According to r2SCAN meta-GGA, a Sb atom occupying a Te lattice site (site 1 of 3) in trigonal MgCdSTe (No. 156) (1 in 12) has a lattice parameter along the a axis of 4.327 angstrom, a c of 21.37 angstrom, an average nearest-neighbor distance at the 4-coordinate dopant site of 2.758 angstrom and a change in cell volume per atom of -0.233 %.

At the r2SCAN meta-GGA level, a Ru atom occupying a Ga lattice site in zinc-blende GaSb (1 in 16) shows a lattice parameter along the a axis of 6.124 angstrom, an average nearest-neighbor distance at the 4-coordinate dopant site of 2.552 angstrom and a change in cell volume per atom of -0.492 %.

At the r2SCAN meta-GGA level, a Se atom occupying a P lattice site (site 3 of 7) in orthorhombic In₄GaAl₂P₇ (No. 44) (1 in 14) shows a lattice parameter along the a axis of 4.088 angstrom, a unit cell dimension b of 4.045 angstrom, a c of 40.12 angstrom, an average nearest-neighbor distance at the 4-coordinate dopant site of 2.627 angstrom and a change in cell volume per atom of 1.486 %.

According to r2SCAN meta-GGA, a Bi atom occupying a Hg lattice site in tetragonal K₂HgSnSe₄ (No. 121) (1 in 4) has a lattice parameter along the a axis of 8.077 angstrom, a c of 7.207 angstrom, an average nearest-neighbor distance at the 4-coordinate dopant site of 2.884 angstrom and a change in cell volume per atom of 1.095 %.

According to r2SCAN meta-GGA, tetragonal Ti₅AuIn₄ (No. 123) has a lattice parameter along the a axis of 2.968 angstrom and a c of 20.96 angstrom.

According to r2SCAN meta-GGA, triclinic InGa₇As₂Sb₆ (No. 1) has a lattice parameter along the a axis of 4.297 angstrom, a unit cell dimension b of 7.434 angstrom and a c of 14.86 angstrom.

According to r2SCAN meta-GGA, an In atom occupying a Ge lattice site in a sheet of GeGaSbSe (1 in 9) has a lattice parameter along the a axis of 3.947 angstrom, an out-of-plane distance between the outermost atoms of 5.044 angstrom, an average nearest-neighbor distance at the 4-coordinate dopant site of 2.744 angstrom and a relative change in area per atom of -0.684 %.

At the r2SCAN meta-GGA level, a Se atom occupying an O lattice site (next to 1 Cu) in orthorhombic Ba₂CuO₃ (No. 71) (1 in 15) shows a lattice parameter along the a axis of 3.821 angstrom, a unit cell dimension b of 4.357 angstrom, a c of 13.11 angstrom, an avg. dopant–NN distance of 2.236 angstrom and a change in cell volume per atom of 6.862 %.

According to r2SCAN meta-GGA, monoclinic ZnIn₆GeN₈ (No. 6) has a lattice parameter along the a axis of 6.071 angstrom, a unit cell dimension b of 3.441 angstrom and a c of 11.20 angstrom.

At the r2SCAN meta-GGA level, Ni substituting for Co in HfRhCoIn (I-4m2) (1 in 8) shows a lattice parameter along the a axis of 4.502 angstrom, a c of 6.360 angstrom, an average nearest-neighbor distance at the 8-coordinate dopant site of 2.762 angstrom and a change in cell volume per atom of 0.071 %.

According to HSE06 hybrid DFT, orthorhombic AgIn₂SbTe₂ (No. 36) has a lattice parameter along the a axis of 13.85 angstrom, a unit cell dimension b of 7.958 angstrom, a c of 7.606 angstrom, a density of 5.662 g/cm^3, an average nearest-neighbor distance ⟨dNN⟩ of 2.778 angstrom and a minimum interatomic distance of 2.723 angstrom.

At the r2SCAN meta-GGA level, CaPd2InGa (P4/nmm) shows a lattice parameter along the a axis of 4.398 angstrom, a c of 10.55 angstrom, a density of 7.122 g/cm^3, an average nearest-neighbor distance ⟨dNN⟩ of 2.683 angstrom and a minimum interatomic distance of 2.442 angstrom.

At the DFT (PBEsol) level, a Hg atom occupying an Ag lattice site in monoclinic AgMnBr₃ (No. 12) (16.7% Hg) shows a lattice parameter along the a axis of 6.914 angstrom, a unit cell dimension b of 12.01 angstrom, a c of 6.866 angstrom, an average nearest-neighbor distance at the 3-coordinate dopant site of 2.821 angstrom and a change in cell volume per atom of 3.038 %.

At the r2SCAN meta-GGA level, NiAl (P3m1) shows a lattice parameter along the a axis of 2.714 angstrom and a c of 11.70 angstrom.

According to r2SCAN meta-GGA, tetragonal Nb₃Mo₂Co (No. 123) has a lattice parameter along the a axis of 3.192 angstrom, a c of 9.351 angstrom, a density of 9.228 g/cm^3, an average nearest-neighbor distance ⟨dNN⟩ of 2.730 angstrom and an average distance between Nb and its 8 nearest neighbours of 2.743 angstrom.

At the r2SCAN meta-GGA level, La4Ni3O8 (I4/mmm) shows a lattice parameter along the a axis of 3.930 angstrom and a c of 26.32 angstrom. As measured, it has a = 3.971, c = 26.106 Å (diffraction).

According to r2SCAN meta-GGA, Te substituting for Sc in delafossite ScCuO2 (R-3m) (1 in 7) has a lattice parameter along the a axis of 3.276 angstrom, a c of 17.02 angstrom, an average nearest-neighbor distance at the 6-coordinate dopant site of 2.373 angstrom and a change in cell volume per atom of 3.743 %.

At the HSE06 hybrid DFT level, orthorhombic KSrBrI₂ (No. 63) shows a lattice parameter along the a axis of 4.771 angstrom, a unit cell dimension b of 15.57 angstrom and a c of 11.27 angstrom.

According to r2SCAN meta-GGA, a Mn atom occupying a Cu lattice site in tetragonal AgCu₂PS₄ (No. 121) (1 in 8) has a lattice parameter along the a axis of 5.514 angstrom, a c of 9.802 angstrom, an average nearest-neighbor distance at the 4-coordinate dopant site of 2.341 angstrom and a change in cell volume per atom of 1.110 %.

According to r2SCAN meta-GGA, a S atom occupying a Te lattice site (site 3 of 4) in monoclinic MgCd₄SeTe₄ (No. 8) (1 in 12) has a lattice parameter along the a axis of 7.846 angstrom, a unit cell dimension b of 4.530 angstrom, a c of 18.65 angstrom, an average nearest-neighbor distance at the 4-coordinate dopant site of 2.535 angstrom and a change in cell volume per atom of -2.405 %.

According to r2SCAN meta-GGA, tetragonal Sr₂Pt₃InGe₄ (No. 115) has a lattice parameter along the a axis of 4.404 angstrom and a c of 10.59 angstrom.

According to DFT (PBEsol), a K atom occupying a Tl lattice site in orthorhombic TlSn₂Br₅ (No. 69) (1 in 4) has a lattice parameter along the a axis of 11.54 angstrom, a unit cell dimension b of 11.54 angstrom, a c of 14.28 angstrom, an average nearest-neighbor distance at the 10-coordinate dopant site of 3.490 angstrom and a change in cell volume per atom of 0.427 %.

At the r2SCAN meta-GGA level, triclinic La₅B₂N₄O₂ (No. 2) shows a lattice parameter along the a axis of 3.652 angstrom, a unit cell dimension b of 6.510 angstrom and a c of 9.042 angstrom.

According to HSE06 hybrid DFT, YAlN2 (P-4m2) has a lattice parameter along the a axis of 3.408 angstrom and a c of 4.802 angstrom.